Within RPBE, hcp Ag (P63/mmc) (remark: without LO-TO splitting) is found to have a highest phonon wavenumber at q = 0 (without LO–TO splitting) of 139 cm-1.
Within GFN1-xTB (tight binding), Ga3Al4As7 (R3m) (R3m order with 29% unlike pairs) (remark: without LO-TO splitting) is found to have a highest phonon wavenumber at q = 0 (without LO–TO splitting) of 362 cm-1.
Within PET-OMat-S (machine-learned potential), BaSrBiCl (P4/mmm) (remark: without LO-TO splitting) is found to have a highest phonon wavenumber at q = 0 (without LO–TO splitting) of 114 cm-1.
Within PET-MAD-S 1.6 (machine-learned potential), Sr6SiN2S (P4/mmm) (remark: without LO-TO splitting) is found to have a highest phonon wavenumber at q = 0 (without LO–TO splitting) of 459 cm-1.
MoSi2-type TaNi2 (+0.75% biaxial strain in the (100) plane) was studied in DFT-PBE (remark: without LO-TO splitting), where its highest phonon wavenumber at q = 0 (without LO–TO splitting) equals 241 cm-1.
Sr2FeTeO6 (Fm-3m) was studied in PET-OMat-S (machine-learned potential) (remark: without LO-TO splitting), where its highest phonon wavenumber at q = 0 (without LO–TO splitting) equals 726 cm-1. Experiment gives Sr2FeTeO6 (C2/m) a highest zone-centre phonon of 745 cm⁻¹ (powder, Raman).
Bi3Sb (Pm) was studied in MACE-MPA-0 (machine-learned potential) (remark: without LO-TO splitting), where its highest phonon wavenumber at q = 0 (without LO–TO splitting) equals 127 cm-1.
Within DFT-PBEsol, CdZnSSe (Pmm2) (+2.25% biaxial strain in the (100) plane) (remark: doubtful: the result may have an error that comes from the set-up or the analysis; without LO-TO splitting) is found to have a highest phonon wavenumber at q = 0 (without LO–TO splitting) of 261 cm-1.